At the r2SCAN meta-GGA level, Ga3ZnAu2Pd2 in P1, #1 shows a cell volume per atom of 16 Å3/atom.
According to r2SCAN meta-GGA, HoOF in F-43m has a cell volume per atom of 13 Å3/atom.
According to r2SCAN+rVV10, In2O3 in P-3m1 has a cell volume per atom of 12 Å3/atom. In experiments on In2O3 (R-3c), the volume is 12.61 Å³/atom (diffraction).
According to r2SCAN meta-GGA, Th2Rh2Pb in Cmmm has a cell volume per atom of 24 Å3/atom.
According to r2SCAN meta-GGA, In3Pt5 in Immm, #71 has a cell volume per atom of 18 Å3/atom.
At the r2SCAN meta-GGA level, NiCoFe2 in P4/mmm, #123 shows a cell volume per atom of 11 Å3/atom.
According to r2SCAN+rVV10, TiZrBa2O6 in Fm-3m, #225 has a cell volume per atom of 14 Å3/atom.
According to r2SCAN+rVV10, thallium oxalate in P21/c, #14 has a cell volume per atom of 15 Å3/atom. As measured, it has a volume of 15.88 Å³/atom (296 K, diffraction).
According to r2SCAN meta-GGA, PdY in Cmcm, #63 has a cell volume per atom of 22 Å3/atom.
At the r2SCAN meta-GGA level, potassium hexafluorobismuthate(V) in R-3m, #166 shows a cell volume per atom of 16 Å3/atom. Experiment gives KBiF6 (P-4c2) a volume of 17.33 Å³/atom (diffraction).
At the r2SCAN+rVV10 level, rocksalt yttrium monotelluride in Fm-3m, #225 shows a cell volume per atom of 29 Å3/atom. In the lab, YTe (Fm-3m) shows a volume of 28.57 Å³/atom (diffraction).
According to HSE06+D3, Al2MgSe4 in R-3m, #166 has a cell volume per atom of 23 Å3/atom.
According to r2SCAN+rVV10, AuRaAs in P-6m2, #187 has a cell volume per atom of 29 Å3/atom.
At the r2SCAN meta-GGA level, Ca4B6O13 in I-43m, #217 shows a cell volume per atom of 11 Å3/atom.
At the r2SCAN meta-GGA level, L12 zirconium trialuminide in Pm-3m, #221 shows a cell volume per atom of 17 Å3/atom. As measured, ZrAl3 (I4/mmm) has a volume of 17.34 Å³/atom (diffraction).
At the r2SCAN+rVV10 level, LuSeCl in Pmmn, #59 shows a cell volume per atom of 27 Å3/atom.
According to r2SCAN meta-GGA, In5U in Cmmm, #65 has a cell volume per atom of 25 Å3/atom.
According to r2SCAN+rVV10, Ba3Te4I2 in C2/c, #15 has a cell volume per atom of 42 Å3/atom.
At the r2SCAN+rVV10 level, lead monobromide in I4/mmm, #139 shows a cell volume per atom of 35 Å3/atom.
According to r2SCAN meta-GGA, Sc5C2O3 in I4/mmm has a cell volume per atom of 12 Å3/atom.
At the r2SCAN meta-GGA level, LaTlO2 in R-3m, #166 shows a cell volume per atom of 19 Å3/atom.
At the r2SCAN meta-GGA level, AcB3O6 in C2/c shows a cell volume per atom of 11 Å3/atom.
According to r2SCAN meta-GGA, W3TaB4 in Amm2, #38 has a cell volume per atom of 11 Å3/atom.
According to r2SCAN meta-GGA, Ta6CN2 in P-31m, #162 has a cell volume per atom of 13 Å3/atom.